First-principles data

At the r2SCAN level, trigonal Pd₃PtAg₂S₆ (P-3m1, #164) (at 8 GPa) shows a volume of 16.9 Å³/atom. According to PBEsol, BaSrNi2Ru2Ge4 (C222) has a density of states within about 0.2 eV of the Fermi level of 0.402 states/eV per atom, a shear modulus (Hill average) of 46.67 GPa, a Young's modulus (Hill average) of 116.0 GPa, a Poisson's ratio (Hill average) of 0.243, a longitudinal speed of sound in a polycrystal of 4.335 km/s and a transverse speed of sound in a polycrystal of 2.526 km/s. At the SOGGA11 level, trigonal SrCa₂O₃ (P-3m1, #164) shows a lowest optical phonon at the zone centre (negative if imaginary) of 100.4 cm⁻¹, a mean electronic relative permittivity of 4.026, a long-wavelength refractive index (mean over directions) of 2.006 and a birefringence (extraordinary less ordinary index) of -0.003. At the LDA level, Li4SrSb2 (R-3m) shows a volume of 21.6 Å³/atom. At the HSE06+D3(BJ) level, trigonal Zr₃PtS₄Se₄ (P3m1, #156) shows a formation energy of -1.32 eV/atom. At the PBEsol level, cubic Mn₂CoGa (F-43m, #216) (+1.6% biaxial strain in the (111) plane) (remark: doubtful) shows a magnetic moment of 0.50 μB/atom. Experimentally, Mn2CoGa (F-43m) has a net moment of 0.512 μB/atom (at 2 K, by magnetometry, on a single crystal). At the r2SCAN level, Zr2Mo2C3 (R-3m) shows a volume of 12.7 Å³/atom. According to SevenNet-0 (machine-learned potential), tetragonal CsNaCdS₂ (I-4m2, #119) (remark: without LO-TO splitting) has a highest zone-center phonon of 261 cm-1. At the r2SCAN level, orthorhombic Ta₃TiV₂Cu₂ (Pmm2, #25) shows a theoretical band gap of 0.00 eV. At the PET-OMat-S (machine-learned potential) level, hexagonal MnAu₅ (P-62m, #189) shows a bulk modulus of 126 GPa. At the HISS level, PdAu2Ga (Fmmm) shows a volume of 16.2 Å³/atom. According to PET-OMat-S (machine-learned potential), tetragonal TaRu₂Co (P4/mmm, #123) (remark: without LO-TO splitting) has a highest zone-center phonon of 207 cm-1. At the PBEsol level, tetragonal Pb₂TiSnO₆ (P4mm, #99) shows a hole mass (harmonic mean over directions) of 0.652 m_e. At the BEEF-vdW level, tetragonal CaRhGa₃ (I4mm, #107) shows a theoretical band gap of 0.00 eV. At the HSE06 level, AgCuZnSnTe4 (I-4) shows a theoretical band gap of 0.42 eV. At the PBEsol level, tetragonal AuAlSiSe₄ (I-4, #82) shows an elastic constant C13 of 33.99 GPa, an elastic constant C33 of 64.68 GPa, an elastic constant C44 of 29.41 GPa, a Poisson's ratio (Hill average) of 0.272, a longitudinal speed of sound in a polycrystal of 3.561 km/s and a transverse speed of sound in a polycrystal of 1.992 km/s. At the GAM level, hexagonal Y₂In (P6₃/mmc, #194) shows a density of states within about 0.2 eV of the Fermi level of 1.293 states/eV per atom. At the PBEsol level, MoIr5 (P2/m) shows a density of states within about 0.4 eV of the Fermi level of 0.700 states/eV per atom. According to SevenNet-l3i5 (machine-learned potential), rhombohedral RbMg₂BO₃Br₂ (R32, #155) has a volume of 25.3 Å³/atom. According to vdW-DF-cx, rhombohedral Sn₂BiSbTe₅ (R3m, #160) has a formation energy of -0.21 eV/atom. According to M06-2X, Ba2AgCuTe2F2 (P-4m2) (at 1 GPa) has a theoretical smallest direct gap of 5.132 eV. At the r2SCAN+rVV10+SOC level, tetragonal AcZn₂VN₄ (I-42m, #121) (+2% uniaxial strain along [001]) shows a volume of 13.2 Å³/atom. At the BEEF-vdW level, orthorhombic CaCu (Cmcm, #63) shows a lowest optical phonon at the zone centre (negative if imaginary) of 107.6 cm⁻¹. According to PET-MAD-S 1.6 (machine-learned potential), trigonal Li₃F₂Cl (P-3m1, #164) (remark: without LO-TO splitting) has a highest zone-center phonon of 508 cm-1. At the PBEsol level, orthorhombic BeMg₃Se₂Te₂ (Pmm2, #25) shows a lowest optical phonon at the zone centre (negative if imaginary) of 36.02 cm⁻¹, a mean electronic relative permittivity of 5.713 and a long-wavelength refractive index (mean over directions) of 2.390. According to r2SCAN+SOC, tetragonal TaPd₂Ni (P4/mmm, #123) (-2.4% biaxial strain in the (001) plane) has a magnetic moment of 0.18 μB/atom. According to r2SCAN, tetragonal FePt₂Ni (P4/mmm, #123) (-0.75% uniaxial strain along [001]) (remark: without LO-TO splitting) has a highest zone-center phonon of 232 cm-1. At the r2SCAN level, monoclinic CrAuTe₄ (P2/m, #10) (remark: not the ground state) shows a lowest optical phonon at the zone centre (negative if imaginary) of 49.90 cm⁻¹. According to HLE16, tetragonal HgZnSi₂P₄ (I-4, #82) has a hole mass (harmonic mean over directions) of 0.465 m_e. At the r2SCAN level, hexagonal RhRu₃ (P6₃/mmc, #194) shows a theoretical band gap of 0.00 eV. According to LDA, trigonal BaCa₂P₂ (P-3m1, #164) (+1.5% uniaxial strain along [11-20]) has a volume of 29.2 Å³/atom. According to PBEsol, monoclinic Si₃CO₈ (C2, #5) has a formation energy of -2.37 eV/atom.